Simulation summary

## ordered Mg0.5Cd0.5O [R-3m, #166]
r²SCAN results
lowest optical phonon at the zone centre (negative if imaginary): 161.5 cm⁻¹
mean electronic relative permittivity: 4.181
long-wavelength refractive index (mean over directions): 2.045

## rhombohedral lanthanum aluminate [R-3c, #167], -3% biaxial strain in the (0001) plane
r²SCAN results
lowest optical phonon at the zone centre (negative if imaginary): -92.92 cm⁻¹
mean electronic relative permittivity: 4.453
long-wavelength refractive index (mean over directions): 2.110
birefringence (extraordinary less ordinary index): -0.001
experiment: unstrained LaAlO3 (R-3c): refractive index = 2 (at 1240 nm, spectroscopic ellipsometry); unstrained LaAlO3 (perovskite, R-3c): electronic permittivity = 4.51 (single crystal, FTIR reflectivity with factorized TO-LO fit)

## In3AlNAs3 [Cm, #8], on the lattice of In3AlNP3
GGA-PBEsol results
lowest optical phonon at the zone centre (negative if imaginary): 13.97 cm⁻¹

## K4PtP2S8 [P-1, #2]
MACE-MPA-0+D3(BJ) (machine-learned potential) results
lowest optical phonon at the zone centre (negative if imaginary): 39.82 cm⁻¹

## BaSrSn2Se6 [Amm2, #38]
MACE-MPA-0 (machine-learned potential) results
lowest optical phonon at the zone centre (negative if imaginary): 26.25 cm⁻¹

## HfV2SiC4 [P3m1, #156]
HSE12 results
lowest optical phonon at the zone centre (negative if imaginary): 73.71 cm⁻¹

## Lu2PdAg [P4/mmm], on the lattice of Y2PdAg
PET-OMat-S (machine-learned potential) results
lowest optical phonon at the zone centre (negative if imaginary): 59.26 cm⁻¹

## Hf4ZrS9Te [P3m1], -1.5% uniaxial strain along [11-20]
r²SCAN+D3(BJ) results
lowest optical phonon at the zone centre (negative if imaginary): 12.57 cm⁻¹

## TaWSe2Te2 [P3m1], +1% biaxial strain in the (0001) plane
rVV10 results
lowest optical phonon at the zone centre (negative if imaginary): 17.96 cm⁻¹

## Cu2SnSb [R-3m, #166], on the lattice of Au2SnSb
GGA-PBEsol results
lowest optical phonon at the zone centre (negative if imaginary): 40.79 cm⁻¹

## MgCu2GeTe4 [I-42m, #121], +4.5% biaxial strain in the (001) plane, other dimensions held
GGA-PBEsol results
lowest optical phonon at the zone centre (negative if imaginary): 51.84 cm⁻¹

## Cd3Mg3S4Se2 [P3m1, #156]
r²SCAN results
lowest optical phonon at the zone centre (negative if imaginary): 27.92 cm⁻¹

## In3AlAs3Sb [Pmm2, #25]
r²SCAN results
lowest optical phonon at the zone centre (negative if imaginary): 42.14 cm⁻¹

## Sr4BaS5 [I4/mmm]
r²SCAN results
lowest optical phonon at the zone centre (negative if imaginary): 48.09 cm⁻¹
mean lattice thermal conductivity at 300 K: 6.050 W/(m K)
lattice thermal conductivity across the c axis at 300 K: 6.760 W/(m K)
mean lattice thermal conductivity at 300 K with a single isotope of each element: 6.082 W/(m K)

## Mg3ZnCd [Imm2]
HSE results
lowest optical phonon at the zone centre (negative if imaginary): 46.71 cm⁻¹

## WSn2S2Se4 [P3m1, #156]
rVV10 results
lowest optical phonon at the zone centre (negative if imaginary): 19.26 cm⁻¹